crystal	space group	method	remark	result	measured
Al2GaGe2PtSc3	Amm2, no. 38	r²SCAN	-	mean atoms-in-molecules (AIM) basin volume for Sc 11.6 Å³; mean atoms-in-molecules (AIM) basin volume for Pt 31.9 Å³; mean atoms-in-molecules (AIM) basin volume for Ga 17.0 Å³; mean atoms-in-molecules (AIM) basin volume for Al 8.4 Å³; mean atoms-in-molecules (AIM) basin volume for Ge 28.2 Å³	-
BaO6Ta2	Pmma, no. 51	r²SCAN	-	bulk modulus 146 GPa	-
Cu7LaO12	Im-3, no. 204	r²SCAN	-	electron occupation of the 2p subshell per oxygen atom 4.9; oxygen 2p band centre (filled states only, valence band top at zero) -3.18 eV	-
La2RuPd3Ge4	P-4m2	r²SCAN	-	spectral reflectance R(λ) at 450 nm 48 %; spectral reflectance R(λ) at 550 nm 51 %; spectral reflectance R(λ) at 633 nm 55 %; spectral reflectance R(λ) at 650 nm 56 %	-
ScZr4Te8	R-3m	r²SCAN+rVV10	-	mean atoms-in-molecules (AIM) basin volume for Sc 11.8 Å³; mean atoms-in-molecules (AIM) basin volume for Zr 15.5 Å³; mean atoms-in-molecules (AIM) basin volume for Te 38.3 Å³	-
Cu3GaCr8Se16	R3m	r²SCAN	-	magnetic moment 0.80 Bohr magnetons per atom	-
K2Np2Se5	Cmce	r²SCAN+rVV10	-	magnetization 0.28 T	-
CuGe3La2Pt4	P-4m2, no. 115	r²SCAN	-	unscreened free-carrier plasma energy ħω_p 4.13 eV; smallest eigenvalue of the unscreened plasma frequency tensor 2.63 eV; ħω of the lowest plasmon 13.56 eV; fraction of incident sunlight absorbed by an opaque specimen 45 %; fraction of daylight transmitted by a 10-nm-thick film 31 %; spectral width of the indefinite-permittivity range 0.00 eV	-
Al3Mg2Pd4	C2/m, no. 12	r²SCAN	metallic, and in good metals electrons carry most of the heat	bulk-to-shear modulus ratio 2.47; P-wave velocity VP 5.07 km/s; transverse speed of sound 2.60 km/s; average sound speed v_avg 2.91 km/s; TD 347 K; theoretical minimum κL 0.92 W/(m·K)	-
Sc2Pd9Sb	P4/mmm	r²SCAN	-	DOS(EF) (with SOC) 0.19 per eV per atom	-
Br4Cs2Mg	P21/m, no. 11	r²SCAN+rVV10	-	nearest-neighbour Mg–Br distance 2.47 angstrom; nearest-neighbour Cs–Br distance 3.53 angstrom	-
BaIn	I4/mmm, no. 139	r²SCAN	-	shear modulus G 13.7 GPa; E 35.0 GPa; Poisson coefficient 0.28; theoretical density 5.58 g/cm^3; bulk modulus 25.9 GPa; AU 0.20	-
CrFe4Ga	Imma, no. 74	r²SCAN	-	magnitude of e²qQ/h at the Ga site 7.97 MHz; highest-frequency Ga NQR line 4.49 MHz	-
Cu3MoS4	P-43m, no. 215	r²SCAN	-	electron occupation of the 3d subshell per copper atom 9.7; centre of gravity of the occupied Cu 3d states with respect to the Fermi energy -3.52 eV; electron occupation of the 4d subshell per molybdenum atom 5.2; centre of gravity of the occupied Mo 4d states with respect to the Fermi energy -4.79 eV; electron occupation of the 3p subshell per sulfur atom 4.6; centre of gravity of the occupied S 3p states with respect to the Fermi energy -4.97 eV	-
PdAu4Al	Amm2	r²SCAN	-	shear modulus G 22.0 GPa; E 63.0 GPa; Poisson coefficient 0.43; theoretical density 15.5 g/cm^3; bulk modulus 156 GPa; AU 2.2	-
O2Si	I-43m, no. 217	r²SCAN	-	bulk-to-shear modulus ratio 0.81; P-wave velocity VP 5.40 km/s; transverse speed of sound 3.69 km/s; average sound speed v_avg 4.02 km/s; TD 450 K; theoretical minimum κL 1.0 W/(m·K)	O2Si (C2/c): mean speed of sound = 5.042 km/s (measured elastic constants); O2Si (amorphous): longitudinal speed of sound = 5968 m/s (293 K, fused silica), transverse speed of sound = 3.76 km/s; O2Si (hexagonal, P3121): Debye temperature = 602 K (from elastic constants, from elastic data)
HfZr2	Cmcm, no. 63	r²SCAN	-	atomic volume 23.1 Å3/atom	-
AsPd5Tl	P4/mmm, no. 123	r²SCAN	-	formation enthalpy -0.38 eV per atom	-
SrRuO4Cl	P-1	r²SCAN	-	formation enthalpy -1.60 eV per atom	-
Mo2TaTi6	C2/m, no. 12	r²SCAN	-	worst-axis ρ0λ 19.9 ×10⁻¹⁶ Ω m²	-
CuFe2Se4	Fd-3m	r²SCAN	-	nearest-neighbour Cu–Se distance 2.36 angstrom; nearest-neighbour Fe–Se distance 2.50 angstrom	-
HfV8Zr3	R3m, no. 160	r²SCAN	-	Drude plasma energy ħΩ_p 2.75 eV; RMS Fermi velocity 1.84 ×10⁵ m/s; ρ0λ product 13.4 ×10⁻¹⁶ Ω m²; minimum plasma energy ħω_p 2.72 eV; highest plasma frequency ωp in any direction 2.81 eV; resistivity scaling figure of merit ρλ for the best axis 12.9 ×10⁻¹⁶ Ω m²	-
GaGeN2Ti4	P-6m2, no. 187	r²SCAN	-	real part of the dielectric constant at a wavelength of 633 nm 4.3; imaginary dielectric function ε2(633 nm) 21	-
Ca2CuSi2	C2/m	r²SCAN	-	bulk elastic modulus 62 GPa	-
Hf4InPd15	P4/mmm, no. 123	r²SCAN	-	electronic density of states at the Fermi level N(EF) 0.094 per eV per atom	-
H2MnO6SiZn2	P21/c, no. 14	r²SCAN+U	-	hole effective mass along the c axis 5.2 m_0; b-axis hole mass mh,b 7.8 m_0	-
Hg2IrLi2O6	C2/m, no. 12	r²SCAN	-	mean atoms-in-molecules (AIM) basin volume for Li 2.9 Å³; mean atoms-in-molecules (AIM) basin volume for Hg 21.4 Å³; mean atoms-in-molecules (AIM) basin volume for Ir 10.9 Å³; mean atoms-in-molecules (AIM) basin volume for O 13.3 Å³	-
Cl2O3TeZn2	Pccn, no. 56	r²SCAN+rVV10	-	energy above hull (E_hull) 0.0 meV/atom; atomisation energy per atom 3.54 eV per atom; theoretical density 4.14 g/cm^3; ΔEf with SOC -1.403 eV per atom	-
Al4NiTb	Cmcm, no. 63	r²SCAN	-	CIELAB lightness L* 80; a* coordinate in CIELAB color space -1; CIELAB b* (+ yellow, − blue) -1; chroma in the CIE L*a*b* colour space 1	-
IrNiY6	Pmc21, no. 26	r²SCAN	-	atomic volume 27.0 Å3/atom	-
AlFeHfNi	F-43m, no. 216	r²SCAN	-	magnetic moment 0.00 Bohr magnetons per atom	-
Ba6Sr3Mg	P21/m	r²SCAN	-	shear modulus G 5.8 GPa; E 14.5 GPa; Poisson coefficient 0.26; theoretical density 3.21 g/cm^3; bulk modulus 10.1 GPa; AU 0.47	-